DFT results

Sr₃Ca₃Sn₂O (P3m1), 1 + 1 superlattice / MACE-MPA-0 (machine-learned potential) / bulk modulus B0 32 GPa
NiAs-type baria / rigid-ion Morse (force field) / bulk modulus B0 56 GPa; vs observed: BaO (Fm-3m): bulk modulus 74.06 GPa (298 K, isothermal)
Sc₂SeSF₂ (P4mm), 1 + 1 superlattice / PET-MAD-S 1.6 (machine-learned potential) / bulk modulus B0 108 GPa
ordered CuCNSe₀.₅S₀.₅ (Pc), 2 + 2 superlattice / PET-OMAD-S (machine-learned potential) / bulk modulus B0 49 GPa
Zr₂PdAuGa₂ (P3̄m1), 2 + 2 superlattice / HSE06 hybrid DFT / bulk modulus B0 133 GPa
ruthenium dinitride (Pnnm) / GGA-PBEsol / bulk modulus B0 333 GPa; vs observed: bulk modulus 330 GPa (equation of state)
NbAgIrCu (Pmmm) / PET-MAD-S 1.6 (machine-learned potential) / bulk modulus B0 163 GPa
Nb₆AlSb (F4₁32), 2 + 2 superlattice / SevenNet-0 (machine-learned potential) / bulk modulus B0 181 GPa